First-principles data

[DFT-r2SCAN] Na4BeP2 [R-3m]: atomic volume = 23.3 Å3/atom
[DFT-r2SCAN] NbP4O12 [C2/c]: atomic volume = 13.2 Å3/atom
[r2SCAN+rVV10] RbNaPoCl6 [P312]: atomic volume = 32.6 Å3/atom
[DFT-r2SCAN] NiPt2Si2 [P-1]: atomic volume = 14.1 Å3/atom
[DFT-r2SCAN] Ti2CrPt2CuAl2 [P-4m2]: atomic volume = 14.1 Å3/atom
[DFT-r2SCAN] SrAg2Zn10 [Fmmm]: atomic volume = 16.8 Å3/atom
[DFT-r2SCAN] Ca2ZnAl3 [Cm]: atomic volume = 22.0 Å3/atom
[r2SCAN+U] MgNi2AsO6 [P1]: atomic volume = 9.6 Å3/atom
[DFT-r2SCAN] Ru-1212 (Ru-1212) [P4/mmm]: atomic volume = 12.2 Å3/atom
[r2SCAN+rVV10] C10H10CoI [Cmcm]: atomic volume = 10.7 Å3/atom [expt.: volume = 11.25 Å³/atom (150 K, diffraction)]
[r2SCAN+rVV10] KNaNbBr6 [P-31c]: atomic volume = 33.1 Å3/atom
[DFT-r2SCAN] Ta3In [P4/mmm]: atomic volume = 18.7 Å3/atom
[DFT-r2SCAN] Sc2NiAs2 [P63mc]: atomic volume = 17.5 Å3/atom
[DFT-r2SCAN] Zr10IrSb5 [I422]: atomic volume = 21.8 Å3/atom
[DFT-r2SCAN] La3PtAg2In3 [P-62m]: atomic volume = 25.3 Å3/atom
[r2SCAN+U] W4MoO12 [P1]: atomic volume = 12.5 Å3/atom